Computed values

Task: estimate the r2SCAN meta-GGA result for Zr₂RbS₄ (P2₁/m, No. 11).
Answer: bulk modulus K 38 GPa

Q: What does r2SCAN+rVV10 give for GaInN₂ (I4̄2d, No. 122)?
A: The bulk modulus K is 170 GPa.

Q: What does r2SCAN meta-GGA give for Fe₄MnNSe₄ (P2/c, No. 13)?
A: The bulk modulus K is 16 GPa.

Q: What does r2SCAN meta-GGA give for BeBi₂S₄ (P2₁/c, No. 14)?
A: The bulk modulus K is 29 GPa.

Task: estimate the r2SCAN+rVV10 result for SnGaRuLi (F4̄3m, No. 216).
Answer: bulk modulus K 119 GPa

Task: estimate the r2SCAN+rVV10 result for TiTlLi₂CsO₄ (Pbam, No. 55).
Answer: bulk modulus K 53 GPa

Q: What does r2SCAN+U give for Ni₁₁Rb₄O₂₄ (P1̄, No. 2)?
A: The bulk modulus K is 67 GPa.

Q: What does r2SCAN meta-GGA give for Zr₆In₃N₄ (P6̄m2, No. 187)?
A: The bulk modulus K is 150 GPa.

Q: What does r2SCAN+D4 give for LiBiCuSbS4 (Pmn21)?
A: The bulk modulus K is 43 GPa.

Task: estimate the r2SCAN meta-GGA result for TaSc₂C₂Br (P6₃/mmc, No. 194).
Answer: bulk modulus K 137 GPa

Q: What does r2SCAN meta-GGA give for Al₆Ni₇Si₂ (R3̄m, No. 166)?
A: The bulk modulus K is 175 GPa.

Q: What does r2SCAN meta-GGA give for Hf₂Cs₂O₅ (C2/m, No. 12)?
A: The bulk modulus K is 61 GPa.

Task: estimate the r2SCAN+U result for Ta₂Sn₂Cu₃O₁₂ (Pn3̄, No. 201).
Answer: bulk modulus K 222 GPa

Task: estimate the r2SCAN+U+rVV10 result for Ni₇K₂O₁₄ (R3̄, No. 148).
Answer: bulk modulus K 69 GPa

Q: What does r2SCAN+U give for Mn₈Ca₇Si₁₇O₄₈ (P1, No. 1)?
A: The bulk modulus K is 84 GPa.

Task: estimate the r2SCAN meta-GGA result for Zn₄Cu₄Ni (I4/mmm, No. 139).
Answer: bulk modulus K 143 GPa

Task: estimate the r2SCAN meta-GGA result for Al₂ZnGeAs₄ (Cmc2₁, No. 36).
Answer: bulk modulus K 72 GPa

Q: What does r2SCAN meta-GGA give for CdCu₅Ba₆Li₅Ge₄Si₂S₂₄ (P1, No. 1)?
A: The bulk modulus K is 47 GPa.

Task: estimate the r2SCAN meta-GGA result for Ti₉Si₅Te₂ (P2₁/c, No. 14).
Answer: bulk modulus K 126 GPa

Task: estimate the r2SCAN+rVV10 result for PtLi₂Na₄As₄ (P4/mnc, No. 128).
Answer: bulk modulus K 52 GPa

Q: What does r2SCAN meta-GGA give for La₁₂OCl₃₄ (P1̄, No. 2)?
A: The bulk modulus K is 33 GPa.

Q: What does r2SCAN meta-GGA give for Pt₂Rh₁₂As₇ (R3̄, No. 148)?
A: The bulk modulus K is 209 GPa.

Task: estimate the r2SCAN meta-GGA result for Ba3PtO4 (Pmm2).
Answer: bulk modulus K 93 GPa

Q: What does r2SCAN+rVV10 give for Ge₂TeSe (Pmc2₁, No. 26)?
A: The bulk modulus K is 27 GPa.
As measured, Ge2TeSe (alloy, R3m) has a bulk modulus of 43 GPa (synchrotron powder XRD in a diamond anvil cell).

Q: What does r2SCAN meta-GGA give for LaIr2Ge2 (I4/mmm)?
A: The bulk modulus K is 143 GPa.

Task: estimate the r2SCAN meta-GGA result for Zr₂La₂O₅S₂ (I4/mmm, No. 139).
Answer: bulk modulus K 128 GPa

Q: What does r2SCAN meta-GGA give for BaLi₂GeS₄ (I4̄2m, No. 121)?
A: The bulk modulus K is 43 GPa.

Task: estimate the r2SCAN meta-GGA result for IrOs₂FeMn₂ (Pmma, No. 51).
Answer: bulk modulus K 220 GPa

Task: estimate the r2SCAN+rVV10 result for Bi2SiS4 (Ccce).
Answer: bulk modulus K 43 GPa

Q: What does r2SCAN+rVV10 give for Ba3GaTe4Cl (I4/mcm)?
A: The bulk modulus K is 34 GPa.

Q: What does r2SCAN meta-GGA give for CaNi3Zn8 (C2)?
A: The bulk modulus K is 103 GPa.

Q: What does r2SCAN meta-GGA give for Nb₃Ti₈SbO₂₆ (P1, No. 1)?
A: The bulk modulus K is 152 GPa.